Simulation summary

| Formula | Symmetry | Case | measured | Functional | Remark | Result |
|---|---|---|---|---|---|---|
| Ga5Al3N3Sb3As2 | P3m1, No. 156 | - | - | DFT (LDA) | - | heat of formation -0.12 eV/atom |
| thorium hexaboride (ThB6) | Pm-3m, No. 221 | - | - | DFT (PBEsol) | doubtful: the k-mesh, or the interpolation on it, may be too coarse | near-Fermi-level density of states (DOS, window half-width ≈ 0.4 eV) 0.247 states/eV per atom |
| CrB-type nickel monoboride | - | (001) surface, 10.4 Å thick | - | DFT (PBEsol) | - | average nearest-neighbor distance 1.928 Å; extent of the slab's atomic coordinates along the surface normal 8.825 Å; shortest interatomic contact 1.786 Å |
| Ni3Al4 | C2/m, No. 12 | - | - | EAM (force field) | without LO-TO splitting | maximum zone-center phonon frequency (no LO-TO splitting) 374 cm^-1 |
| Al8C3Si3 | Cm, No. 8 | - | - | SCAN | doubtful: it includes the strain energy of another functional's geometry | heat of formation 0.12 eV/atom |
| LaNiSi | I41md | neutral Ni interstitial, 30-atom cell | - | DFT (LDA) | - | maximum host-atom displacement 0.380 Å |
| BeCdSn2P4 | I-4, No. 82 | (100) surface, 11.3 Å thick | - | DFT (r2SCAN) | - | E_vac − E_VBM 5.07 eV |
| YNi | - | (001) slab, thickness ~11 Å, Cr replacing the outermost Ni atoms | - | DFT (PBE) | - | work function 3.22 eV |
| KLiMnO2 | C2/m, No. 12 | substitutional iron on the manganese site (Fe_Mn), sublattice concentration 1/6 | - | DFT (LDA) | doubtful: the moment doesn't fit the electron count, so bands are partly filled on this k-mesh | net spin magnetisation per cell 28.44 μ_B; largest atomic spin magnetic moment 3.606 μ_B |
| Sn2GeSiO8 | P-1, No. 2 | - | - | WC | - | heat of formation -1.92 eV/atom |
| cesium triiodide (CsI3) | Pnma, No. 62 | - | volume 47.45 Å³/atom (diffraction) | PET-OMAD-S (machine-learned potential) | - | cell volume per atom 46.2 Å^3/atom |
| Ga2SbAs | P3m1 | neutral As vacancy (site 2 of 3), 36-atom cell, from the pure elements | - | WC | doubtful: it includes the strain energy of another functional's geometry | ΔE_f 2.84 eV |
| Ta2WMoS8 | Cm | - | - | PBE+D3(BJ) | - | crystallographic density D_x 6.966 g/cm^3; average nearest-neighbor distance 2.420 Å; cell length a 12.38 Å; lattice parameter b 6.468 Å; unit-cell edge length c 5.611 Å; β (conventional cell) 107.7 deg |
| D019 MoCo3 | - | (10-10) surface, 13.3 Å thick | - | RPBE | - | work function 4.06 eV |
| MoSSe | P-3m1 | sheet, 1 layer | - | PBE0@PBE | doubtful | E_vac − E_VBM 6.60 eV |
| wurtzite indium(III) phosphide | P63mc, No. 186 | (11-20) surface, 6.3 Å thick | InP (F-43m): electron affinity 4.4 eV (300 K) | HSE06@PBE | - | EA 3.98 eV |
| ZrV2 | I41/amd, No. 141 | substitutional hafnium on the zirconium site (Hf_Zr), -1.2% (001) epitaxial strain, dopant fraction 1/8 | - | DFT (PBEsol) | - | substitution energy -0.07 eV |
| CoPtSi4 | R-3m, No. 166 | substitutional gallium on the platinum site (Ga_Pt), 14.3% Ga-doped | - | DFT (PBE) | - | cell length a 3.903 Å; unit-cell edge length c 19.92 Å; mean dopant-site bond length (CN = 8) 2.561 Å; relative change in mean atomic volume 0.629 % |
| AgBi2S3Br | P21/m, No. 11 | - | - | DFT (PBEsol) | - | computed minimum direct band gap 1.225 eV |
| SnSSe | P3m1, No. 156 | free-standing 2D crystal, layer count 5 | - | PBE+D3(BJ) | - | average nearest-neighbor distance 2.639 Å; thickness between the outermost atoms 26.82 Å; average interlayer distance d 5.935 Å |
| LuB6 | Pm-3m | - | - | DFT (r2SCAN) | - | cell volume per atom 9.6 Å^3/atom |
| TiSnO4 | Pmn21, No. 31 | - | - | DFT (PBEsol) | - | computed largest E_g near the Fermi energy 1.801 eV; computed HOMO-LUMO gap 1.801 eV |
| HfZrNbN3 | I4mm, No. 107 | (110) surface, 6.7 Å thick | - | PW91 | - | near-Fermi-level density of states (DOS, window half-width ≈ 0.2 eV) 0.444 states/eV per atom |
| 2H-elemental silver | - | (11-20) surface, 7.3 Å thick | bulk Ag (Fm-3m): band gap 0 eV (a metal, no gap) | DFT (PBE) | - | computed energy band gap 0.00 eV |